DFT results

Measurements on Ta3N5 (Cmcm) find a volume of 12.73 Å³/atom (diffraction). PBE predicts that Ta3N5 (space group Cmcm) has a volume of 13 A^3/atom. Measurements on CsH (Fm-3m) find a volume of 32.40 Å³/atom (diffraction). RPBE gives NaCl-type CsH a volume of 37 A^3/atom. As measured, MgH2 (P42/mnm) has a volume of 10.27 Å³/atom (diffraction). LAK gives α-MgH2 a volume of 10 A^3/atom. In experiments on Rh2O3 (III, Pbca), the band gap is 1.2 eV. PBEsol predicts that rhombohedral Rh2O3 (space group R-3c, #167) has a calculated minimum direct band gap of 0.87 eV. PBEsol predicts that monoclinic K2WO4 (space group C2/m, #12) has a calculated minimum direct band gap of 4.76 eV. r2SCAN predicts that monoclinic ZnWO4 (space group P2/c, #13) has a NAC-corrected ω_max at Γ of 901 cm^-1. PBE+U predicts that schafarzikite (FeSb2O4) has a formation energy per atom of -1.6 eV atom⁻¹. revPBE gives CsCl-type HfRu a net spin moment of 0.0 μB per atom. As measured, GdAl2 (Fd-3m) has a saturation moment per atom of 2.33 μB (C15). r²SCAN0 gives cubic Laves phase GdAl2 (remark: in its own antiferromagnetic order) a net spin moment of 0.0 μB per atom. HSE06 gives cubic BAs (space group F-43m, #216) an electronic dielectric constant of 8.91. When CdSe (P63mc) is measured, a = 4.298, c = 7.016 Å (wurtzite). r²SCAN-L predicts that wurtzite CdSe (space group P63mc, #186) has an a-axis length of 4.356 Å and a c lattice constant of 7.099 Å. PBE0 gives trippkeite CuAs2O4 a stiffness matrix element C33 of 166 GPa, a stiffness matrix element C44 of 15.9 GPa and a stiffness matrix element C66 of 15.9 GPa. HSE06 gives monoclinic CsInTe2 (space group C2/c, #15) (cell and ions relaxed in r2SCAN+rVV10) a calculated minimum direct band gap of 2.31 eV. Experimentally, Ba2YTaO6 (Fm-3m) has a = 8.423 Å (powder, X-ray diffraction). revPBE+D3 gives cubic Ba2YTaO6 an a-axis length of 8.469 Å. In the lab, Cs2AgBiCl6 (Fm-3m) shows a volume of 31.43 Å³/atom (293 K, diffraction). B3LYP gives Cs2AgBiCl6 double perovskite a volume of 34 A^3/atom. In experiments on AlO(OH) (Pnma), the formation enthalpy is -1998.9 kJ/mol for Al2O3(H2O), or -2.5897 eV/atom (diaspore, 298 K). rev-vdW-DF2 gives diaspore (AlO(OH)) (space group Pnma, #62) a formation energy per atom of -2.4 eV atom⁻¹. In the lab, SrFe2As2 (I4/mmm) shows an ordered moment of 1.01 μB (for Fe, in the slightly orthorhombic phase below 205 K, at 1.5 K, by neutron diffraction, on a powder). PBE gives tetragonal SrFe2As2 (space group I4/mmm, #139) a spin moment of iron of 1.86 μ_B. Experiment gives CeIr2 (Fd-3m) a = 7.571 Å (C15 Cu2Mg type). r2SCAN predicts that C15 Laves phase CeIr2 has an a-axis length of 7.584 Å. Experimentally, KEuSiS4 (P21) has a volume of 24.64 Å³/atom (170 K, diffraction). revPBE gives monoclinic KEuSiS4 (space group P21, #4) a volume of 28 A^3/atom. Measurements on NiSO4 (Cmcm) find an ordered moment of 2.1 μB (CrVO4 type, for Ni, neutron diffraction). rVV10 predicts that NiSO4 (space group Cmcm) has a spin moment of nickel of 1.58 μ_B. In experiments on MnV2O4 (Fd-3m), the volume is 11.04 Å³/atom (diffraction). BLYP predicts that cubic MnV2O4 (space group Fd-3m, #227) has a volume of 11 A^3/atom. When Na2ZnSn2S6 (Fdd2) is measured, a = 12.951, b = 23.58, c = 7.285 Å (293 K, diffraction, on the paper's own axes). OFR2 gives orthorhombic Na2ZnSn2S6 (space group Fdd2, #43) an a-axis length of 12.970 Å, a unit-cell edge length b of 23.382 Å and a c lattice constant of 7.233 Å. Experimentally, YAl3 (P63/mmc) has a formation enthalpy of -185.6 kJ/mol (Calvet calorimetry). vdW-DF-cx predicts that D019 YAl3 (space group P63/mmc, #194) has a formation energy per atom of -0.5 eV atom⁻¹. B3LYP predicts that cubic Hf3N4 has an orientation-averaged shear modulus G of 69.9 GPa, an isotropic Young's modulus of 183 GPa, a Poisson's ratio (polycrystalline average) of 0.310, a stiffness matrix element C11 of 292 GPa, a stiffness matrix element C12 of 95.6 GPa and a stiffness matrix element C13 of 95.6 GPa. r²SCAN+rVV10 gives C49 ZrSi2 an energy of cohesion of 5.89 eV atom⁻¹. AM05 gives tetragonal ScAg2 (space group I4/mmm, #139) a formation energy per atom of -0.3 eV atom⁻¹. As measured, LiCl (Fm-3m) has an electronic permittivity of 2.75 (NaCl structure, 290 K). PBEsol predicts that rock-salt LiCl (space group Fm-3m, #225) has an electronic dielectric constant of 3.07. In experiments on Al2O3 (R-3c), a = 4.758, c = 12.991 Å (sapphire, 298 K). LAK gives alpha-Al2O3 an a-axis length of 4.771 Å and a c lattice constant of 13.026 Å. Experiment gives YbAgGe (P-62m) an ordered moment of 1.62 μB (for Yb, neutron diffraction). BLYP gives hexagonal YbAgGe (space group P-62m, #189) a spin moment of ytterbium of 0.00 μ_B. revPBE+D3 gives triclinic Ti4O7 (space group P-1, #2) a spin moment of titanium of 0.28 μ_B. When ScN (Fm-3m) is measured, the volume is 11.46 Å³/atom (diffraction). r²SCAN0 predicts that rock-salt ScN (space group Fm-3m) has a volume of 11 A^3/atom. Experiment gives OsAl2 (I4/mmm) a = 3.162, c = 8.302 Å. B3LYP gives OsAl2 (space group I4/mmm) an a-axis length of 3.188 Å and a c lattice constant of 8.312 Å.